DFT results

1T-SnSe2 (P-3m1) | HSE06+D3 | mean atomic volume: 26.6 Å3/atom; vs lab value: volume 25.73 Å³/atom (diffraction)
Hf3Zr3N2 (R32, #155), 1 + 1 superlattice | SevenNet-l3i5 (machine-learned potential) | Debye temperature (elastic): 287.1 K